DFT results

VGa (space group Cmcm), on the lattice of TaGa by PBEsol → average DOS within approximately ±0.2 eV of the Fermi level 0.543 states/eV per atom, mean Fermi velocity ⟨vF⟩ 2.349 10⁵ m/s
BaCa3CdTe5 (space group Cm), on the lattice of BaSrCa3Te5 by BEEF-vdW → calculated E_gap 1.3 eV
HfPdAgSn (space group F-43m) by LAK → heat of formation -0.2 eV per atom
Ga5AlP4As2 (space group P3m1), +1% uniaxial strain along [11-20] by GFN1-xTB (tight binding) (remark: without LO-TO splitting) → highest phonon wavenumber at q = 0 (without LO–TO splitting) 384 cm^-1
LaMgNi2Ga2 (space group P-3m1), at 6 GPa by BLYP → atomic volume 18 Å^3/atom
BaLaIr (space group P3m1) by PBEsol → average DOS within approximately ±0.2 eV of the Fermi level 0.474 states/eV per atom, mean Fermi velocity ⟨vF⟩ 3.793 10⁵ m/s, G_VRH 9.21 GPa, Hill-averaged Young's modulus 24.25 GPa, c11 55.80 GPa, c12 20.90 GPa
anti-NiAs-type niobium nitride by r²SCAN → atomic volume 11 Å^3/atom; vs experimental value: volume 10.55 Å³/atom (diffraction)
Sc2SbSe (space group P-6m2) by optPBE-vdW → atomic volume 24 Å^3/atom
Ba6S5Te (space group C2/m) by PET-MAD-S 1.6 (machine-learned potential) → lowest zone-center optical phonon frequency (negative if imaginary) 62.53 cm^-1
CsAlH2 (space group Cmcm) by PBEsol → transverse acoustic velocity vT in polycrystalline form 1.585 km/s, elastic Debye temperature θD 186.3 K
Ta2NbW3C3 (space group P3m1) by PET-OMat-S (machine-learned potential) → lowest zone-center optical phonon frequency (negative if imaginary) 48.42 cm^-1
Cu2ZrCl6 (space group R3) by LDA → harmonic mean of the directional hole effective masses 1.872 m0